{"formula": "trigonal Co2Al4O9", "sg": "#165", "xc": "HSE", "calculated least direct gap [eV]": 4.62}
{"formula": "Ti2Nb3Co4CuGe5", "sg": "R3m", "xc": "HSE", "calculated least direct gap [eV]": 1.26}
{"formula": "triclinic BaTi6O13", "sg": "#2", "xc": "HSE", "calculated least direct gap [eV]": 4.34, "calculated band gap with spin-orbit coupling [eV]": 4.31}
{"formula": "rhombohedral CuSn2SbTe4", "sg": "#160", "xc": "HSE", "calculated least direct gap [eV]": 0.29}
{"formula": "tetragonal MnGa2S4", "sg": "#82", "xc": "HSE", "calculated least direct gap [eV]": 3.50, "density [g/cm³]": 3.43, "energy above competing phases [meV/atom]": -22, "measured": "band gap 3.47 eV (single crystal, in the basal plane, spectroscopic ellipsometry); MnGa2S4 (α, C2/c): density 3.6 g/cm³ (X-ray density)"}
{"formula": "tetragonal Mg2Si5As8", "sg": "#81", "xc": "HSE", "calculated least direct gap [eV]": 0.45}
{"formula": "monoclinic CsScSnS4", "sg": "#12", "xc": "HSEsol", "calculated least direct gap [eV]": 1.57, "calculated band gap with spin-orbit coupling [eV]": 1.56, "density [g/cm³]": 3.60, "energy above competing phases [meV/atom]": 3}
{"formula": "monoclinic KNaLaAg(BO3)2", "sg": "#14", "xc": "HSE", "calculated least direct gap [eV]": 4.45, "density [g/cm³]": 4.16, "energy above competing phases [meV/atom]": 22}
{"formula": "monoclinic TlGa3Al4I16", "sg": "#3", "xc": "HSEsol", "calculated least direct gap [eV]": 3.77, "density [g/cm³]": 4.49, "energy above competing phases [meV/atom]": 3}
{"formula": "cubic Cs2LiTaO4", "sg": "#223", "xc": "PBE0", "calculated least direct gap [eV]": 4.37, "density [g/cm³]": 4.05, "energy above competing phases [meV/atom]": 188}
{"formula": "trigonal In3TaO6", "sg": "#149", "xc": "r²SCAN", "calculated least direct gap [eV]": 2.66}
{"formula": "hawleyite (CdS)", "xc": "HSE", "calculated least direct gap [eV]": 2.11, "measured": "band gap 2.4 eV (zincblende, 300 K, direct)"}
{"formula": "rhombohedral TlPb2LaSnSe4S", "sg": "#160", "xc": "r²SCAN", "calculated least direct gap [eV]": 0.92}
{"formula": "monoclinic LaGdCuTiO6", "sg": "#4", "xc": "HSE", "calculated least direct gap [eV]": 3.40, "density [g/cm³]": 6.92, "energy above competing phases [meV/atom]": 49}
{"formula": "wurtzite BeSe", "xc": "HSE", "calculated least direct gap [eV]": 5.01, "calculated band gap with spin-orbit coupling [eV]": 3.93, "measured": "BeSe (F-43m): band gap 4.2 eV; BeSe (zincblende, F-43m): smallest direct gap 5.5 eV (direct gap at zone centre)"}
{"formula": "orthorhombic Cd2AsI", "sg": "#51", "xc": "HSE06+D3", "calculated least direct gap [eV]": 1.85, "calculated band gap with spin-orbit coupling [eV]": 1.73, "density [g/cm³]": 5.66, "energy above competing phases [meV/atom]": 41}
{"formula": "cubic AcP", "sg": "#225", "xc": "HSE", "calculated least direct gap [eV]": 0.75}
{"formula": "monoclinic K14TlY10Sc5S30", "sg": "#5", "xc": "HSE", "calculated least direct gap [eV]": 3.19}
{"formula": "orthorhombic SrCN2", "sg": "#58", "xc": "r2SCAN+rVV10", "calculated least direct gap [eV]": 4.82}
{"formula": "MgAl2SiAs4", "sg": "I-42m", "xc": "HSE", "calculated least direct gap [eV]": 1.99}
{"formula": "monoclinic Na3Li3Lu4O9", "sg": "#10", "xc": "HSE", "calculated least direct gap [eV]": 4.22, "density [g/cm³]": 6.65, "energy above competing phases [meV/atom]": 24}
{"formula": "HgCd3Te4", "sg": "P-43m", "xc": "HSE", "calculated least direct gap [eV]": 1.12, "measured": "Cd0.75Hg0.25Te (alloy, F-43m): optical gap 1.15 eV (film, electrodeposited as x = 0.72, annealed at 300 C with Hg loss, optical absorption)"}
{"formula": "trigonal PbCu2SiSe4", "sg": "#152", "xc": "r2SCANh", "calculated least direct gap [eV]": 2.14, "calculated band gap with spin-orbit coupling [eV]": 1.11, "density [g/cm³]": 6.00, "energy above competing phases [meV/atom]": 20}
{"formula": "tetragonal FeSbO4", "sg": "#109", "xc": "HSE", "calculated least direct gap [eV]": 3.13, "calculated band gap with spin-orbit coupling [eV]": 2.86, "density [g/cm³]": 6.08, "energy above competing phases [meV/atom]": -72, "measured": "FeSbO4 (rutile, P42/mnm): density 6 g/cm³ (powder)"}
{"formula": "monoclinic FeNbO4", "sg": "P2/c", "xc": "r2SCAN+U", "calculated least direct gap [eV]": 2.62, "calculated band gap with spin-orbit coupling [eV]": 2.58, "measured": "optical gap 2.04 eV (monoclinic, powder, diffuse reflectance)"}
{"formula": "cinnabar (HgS)", "xc": "HSE", "calculated least direct gap [eV]": 2.55, "measured": "band gap 2.1 eV (red form)"}
{"formula": "rhombohedral TiSnCl6", "sg": "#148", "xc": "HSE", "calculated least direct gap [eV]": 2.04}
{"formula": "tetragonal NbV3O10", "sg": "#139", "xc": "HSE", "calculated least direct gap [eV]": 1.75}
{"formula": "monoclinic GaN3", "sg": "#15", "xc": "HSE", "calculated least direct gap [eV]": 2.83, "calculated band gap with spin-orbit coupling [eV]": 2.20, "density [g/cm³]": 2.67, "energy above competing phases [meV/atom]": 880}
{"formula": "Zn2SiS4", "sg": "I-4", "xc": "HSE", "calculated least direct gap [eV]": 3.97}
{"formula": "monoclinic Ca2BiSbO6", "sg": "#14", "xc": "HSE", "calculated least direct gap [eV]": 4.09}
{"formula": "rhombohedral CuIrO2", "sg": "#166", "xc": "HSE", "calculated least direct gap [eV]": 2.98}